Simulation summary

Si(SO4)2 (Pnnm) by a search for surface states (r2SCAN) (remark: may differ on a face or cut of like energy; a learned potential puts a cut that couldn't be used 0.13 J/m² lower) -> calculated portion of the bandgap spanned by surface states 1.22 eV, calculated intrusion of filled surface bands into the bulk gap 1.22 eV, calculated intrusion of empty surface bands into the bulk gap 0.00 eV
TlPrTe2 (R-3m) by r2SCAN+rVV10 -> crystallographic density Dx 6.82 g/cm^3, energy above the convex hull of competing phases -25 meV/atom; vs expt.: density = 6.76 g/cm³ (α-NaFeO2 type, X-ray density)
Hf7SnO16 (P1) by hybrid DFT (HSE06) -> calculated band gap 5.16 eV
Li8Co7IrC32O32 (P-43m) by DFT (r2SCAN) -> magnetization M 0.00 μ_B/atom
NbTe2 (R3m) by r2SCAN+D4 -> average volume per atom 28.1 Å^3/atom; vs expt.: NbTe2 (C2/m): volume = 26.20 Å³/atom (diffraction)
AgMg23W7TcO48 (P1) by r2SCANh -> magnetization M 0.00 μ_B/atom
CsNb13Bi2 (P4/nmm), no spin by r2SCAN+rVV10 -> average volume per atom 23.9 Å^3/atom
AuVO3 (Cmcm) by DFT (r2SCAN) -> average volume per atom 16.2 Å^3/atom
KAgO (I4/mmm) by hybrid DFT (HSE06) -> calculated band gap 2.90 eV
Ba2Nb7O10 (001) (I4/mmm) by DFT (r2SCAN) -> vacuum work function 1.09 eV
NaB3O5 (Pna21) by r2SCAN+rVV10 -> G-modulus 37 GPa, elastic modulus (E) 96 GPa
Tl2GeO3 (P21/c), H_i by the study of a defect in DD-RSH-CAM (with r2SCAN+rVV10's lattice and size correction) -> Hi donor transition level below the CBM, calculated with DD-RSH-CAM 0.30 eV, EA − E_VBM of the defect (DD-RSH-CAM) 3.65 eV, deepest defect level from the nearest band edge (DD-RSH-CAM) 0.30 eV, DD-RSH-CAM formation energy of H_i⁺ at the VBM referenced to H2 gas -2.32 eV
Ca2Pd5Ga4 (Fmmm) by DFT (r2SCAN) -> G-modulus 35 GPa, elastic modulus (E) 95 GPa
ordered Cs2LiGa0.75Al0.25As2 (C2) by HSE06+D3 -> calculated smallest direct band-gap energy Eg,dir 1.57 eV, calculated electronic band gap Eg with SOC included 1.43 eV, crystallographic density Dx 5.02 g/cm^3, energy above the convex hull of competing phases 2 meV/atom
PbZn7Al16O32 (P-43m) by DFT (r2SCAN) -> crystallographic density Dx 4.91 g/cm^3, cohesive energy 5.71 eV per atom
BaPtO3 (C2/m) by hybrid DFT (HSE06) -> calculated band gap 3.54 eV
Ta3Pd4 (P4/mmm), C_i by DFT (r2SCAN) -> C binding energy (one added atom) 0.85 eV, change in cell volume induced by one extra carbon atom 6.7 Å^3, change in total magnetic moment of the cell on adding one C atom 0.00 Bohr magnetons
MgRu (P4/nmm) by DFT (r2SCAN) -> average volume per atom 16.5 Å^3/atom
ordered Ba0.5Sr0.5Pd2Si2 (001) (P4/mmm) by DFT (r2SCAN) -> surface energy σ 0.84 J m-2
Tm2Ni2O7 (Fd-3m), element: O by r2SCAN+U -> formation energy of a surface O vacancy -0.45 eV
LuHf2O5I (P21/c) by DFT (r2SCAN) -> average volume per atom 15.4 Å^3/atom
Rb2NaNbF6 (P21/c) by hybrid DFT (HSE06) -> calculated smallest direct band-gap energy Eg,dir 2.32 eV
Th2CdZnAs2N2 (P4/nmm) by r2SCAN+rVV10 -> crystallographic density Dx 8.77 g/cm^3, energy above the convex hull of competing phases 4 meV/atom, cohesive energy 5.23 eV per atom
BaNb2O6 (P-3), interstitial H by the study of a defect (r2SCAN, against HSE06's band edges, with one trapped carrier's self-interaction removed) -> defect formation enthalpy at mid-gap EF under the growth conditions most favourable to the defect 0.22 eV